Calculated properties

At the r2SCAN meta-GGA level, a CuF4Pb(0 1 0) slab (space group #12) (8.6 Å slab) shows an EA of 6.6 eV. According to vdW-DF2, a (010) surface slab of FePt3V2 (~11 Å slab cut parallel to the {110} planes of the tetragonal parent structure) (remark: not the ground state; doubtful) has a work function φ of 4.7 eV. At the DD-r2SCANH level, an I-on-S substitution (site 2 of 3) in S4SiSr2 (space group #11) (1 out of 16) (remark: doubtful) shows a calculated maximum gap around the Fermi energy of 2.445 eV. Measurements on S4SiSr2 (P21/m) find an optical gap of 4.35 eV (roughly, the onset of absorption, at an unstated temperature, by diffuse reflectance, on a powder). According to MS2, Hf2S3Se3Ti (space group #146) has an electron effective mass m* of 0.60 m_0. At the HSE06 hybrid DFT level, a C-on-O substitution (next to 3 Al) in CaTi2O4-type Al2MgO4 (x_C = 6.25%) shows a calculated maximum gap around the Fermi energy of 2.184 eV, a calculated energy gap between occupied and unoccupied states of 1.833 eV and a net spin magnetization integrated over the cell of 2 Bohr magnetons. According to r2SCAN meta-GGA, a CaLaPTe(11-20) slab (space group #160) (6.5 Å slab) has a calculated E_g of 0.9 eV. At the HSE03 level, a SeZn(1 0 0) slab (space group #59) (8.0 Å slab) shows an E_vac − E_VBM of 6.4 eV. As measured, SeZn (F-43m) has an ionisation energy of 6.82 eV (vacuum-cleaved surface). At the DFT (PBEsol) level, CoRhSi2Sr (space group #119) shows an electronic density of states near the Fermi level (within about 0.4 eV) of 0.448 states/eV per atom. According to DFT (PBEsol), a CoCu3Sn6(0 0 1) slab (space group #14) (9.1 Å slab) has a work function φ of 4.2 eV. According to r2SCAN meta-GGA, a neutral Zn interstitial in Pt4AuZn10 (space group C2/m) (45-atom cell) has a maximum host-atom displacement of 0.314 angstrom. At the MS0 level, the (11-20) surface of HfTeH2 (space group R3m) (10.6 Å film) shows an EA of 3.7 eV. At the HSE06 hybrid DFT level, the (001) surface of SrIr4Ga2Ge4 (space group I-42m) (4.5 Å film) shows a calculated E_g of 0.0 eV. According to DFT (PBEsol), a Hg-on-Cd substitution in CdMg3O4 (space group #65) (1 out of 4) has a calculated maximum gap around the Fermi energy of 1.639 eV and a calculated energy gap between occupied and unoccupied states of 1.639 eV. At the DFT (PBEsol) level, a Bi-on-Si substitution in CdCu2Se4Si (space group #31) (1 out of 4) shows a calculated maximum gap around the Fermi energy of 0.547 eV and a calculated energy gap between occupied and unoccupied states of 0.000 eV. At the r2SCAN+rVV10 level, an AlMnV4(1 1 0) slab (space group #123) (6.3 Å slab) (remark: doubtful) shows a work function φ of 4.8 eV. At the PET-MAD-S 1.6 (machine-learned potential) level, CuF6NaTi (space group #149) shows a formation enthalpy of -3.0 eV/atom. At the OFR2 level, InSn2 (space group #139) shows a volume of 26 Å³ per atom. According to DD-RSH-CAM, a Sb-on-Se substitution in Cd6MgSeTe6 (space group #160) (1 out of 4) has a calculated maximum gap around the Fermi energy of 0.879 eV, a calculated energy gap between occupied and unoccupied states of 0.561 eV, a net spin magnetization integrated over the cell of 1 Bohr magnetons and a largest atomic spin magnetic moment of 0.314 Bohr magnetons. At the r2SCAN meta-GGA level, a Cu2PuSi2(1 0 0) slab (space group #139) (7.9 Å slab) (remark: not the ground state; doubtful: the cell isn't fully relaxed) shows an electronic density of states near the Fermi level (within about 0.2 eV) of 0.793 states/eV per atom, a spin polarization around the Fermi energy of 65.19 % and a largest atomic spin magnetic moment of 5.170 Bohr magnetons. At the r2SCAN meta-GGA level, C3Nb2Ti2 (space group #12) shows a calculated E_g of 0.0 eV. At the r2SCAN+rVV10 level, a Pt-on-Rh substitution in AlIrRhZn (space group #216) (1 out of 8) shows an electronic density of states near the Fermi level (within about 0.4 eV) of 0.245 states/eV per atom. At the optB88-vdW level, an Au-on-Pd substitution in CaGe2Pd4 (space group #136) (1 out of 16) (remark: doubtful: it includes the strain energy of another functional's geometry) shows a substitution energy of 0.5 eV. According to r2SCAN meta-GGA, a FeMo2Ta3(1 1 0) slab (space group #123) (8.9 Å slab) has a calculated E_g of 0.0 eV. At the HSE06 hybrid DFT level, an AsCuGa2Se2(0 1 0) slab (space group #36) (6.8 Å slab) shows a calculated min. direct gap of 1.904 eV. At the r2SCAN meta-GGA level, a neutral vacancy on the Nb sublattice (site 1 of 3) in a sheet of Nb3Se8W (supercell size: 36 atoms) shows a work function φ of 5.6 eV. According to HSE06 hybrid DFT, Ge2Ru3Sc3Si (space group #189) (remark: doubtful: it includes the strain energy of another functional's geometry) has a formation enthalpy of -1.1 eV/atom. According to revPBE0, Ge4SSeSn4Te6 (space group #6) (remark: doubtful) has a calculated E_g of 1.1 eV. At the DFT (PBEsol) level, a Ge3Y2Zn6(10-10) slab (space group #189) (19.4 Å slab) shows an electronic density of states near the Fermi level (within about 0.2 eV) of 0.295 states/eV per atom. According to DFT (PBEsol), an Au4La(0 0 1) slab (space group #139) (9.7 Å slab) has an electronic density of states near the Fermi level (within about 0.2 eV) of 0.381 states/eV per atom. According to r2SCAN meta-GGA, a neutral N interstitial in BaCaIr2N2 (space group #115) (supercell size: 24 atoms) (remark: doubtful) has an electronic density of states near the Fermi level (within about 0.4 eV) of 0.301 states/eV per atom. According to DFT (PBEsol), an Al2Cr(0 0 1) slab (space group #141) (5.8 Å slab) has an E_surf of 1.8 J/m^2. According to AM05, a rhombohedral BaBiO3(10-10) slab (5.3 Å slab) (remark: doubtful: it includes the strain energy of another functional's geometry) has an E_surf of 0.8 J/m^2.